{"compound": "HfPtSi", "space_group": "F-43m, cubic", "system": "at 10 GPa", "method": "HSE06+BSE", "refractive index n at 589 nm with electron-hole interaction": 4.349}
{"compound": "Al2Sn2SeS3", "space_group": "Fmm2, orthorhombic", "method": "DFT-PBEsol", "longitudinal sound velocity v_l (polycrystalline) [km s⁻¹]": 3.980, "polycrystalline transverse sound velocity [km s⁻¹]": 2.058, "elastic-constant Debye temperature T_D [K]": 239.3}
{"compound": "Ca2Sb2O7", "space_group": "C2/m, monoclinic", "method": "evGW0@r2SCAN", "calculated bandgap [eV]": 5.40, "observed": "Ca2Sb2O7 (orthorhombic, Imma): band gap 4.5 eV (powder, UV-vis diffuse reflectance)"}
{"compound": "CsKO2", "space_group": "C2/c, monoclinic", "method": "MACE-MPA-0 (machine-learned potential)", "volume per atom [A^3/atom]": 24.6}
{"compound": "Ca8N2Sb2TeSe", "space_group": "Amm2, orthorhombic", "method": "r2SCAN0", "calculated bandgap [eV]": 2.37}
{"compound": "Pd2AgZn6", "space_group": "P-62m, hexagonal", "method": "HSEsol+SOC", "near-Fermi-level density of states (DOS, window half-width ≈ 0.2 eV) [states/eV per atom]": 0.236}
{"compound": "POFCl2", "space_group": "P21/c, monoclinic", "system": "at 2 GPa", "method": "MACE-MPA-0+D3(BJ) (machine-learned potential)", "volume per atom [A^3/atom]": 19.4}
{"compound": "Mg2ZnN2", "space_group": "C2/m, monoclinic", "method": "SevenNet-l3i5 (machine-learned potential)", "frequency of the lowest Γ-point optical mode (negative values denote imaginary frequencies) [1/cm]": 96.37}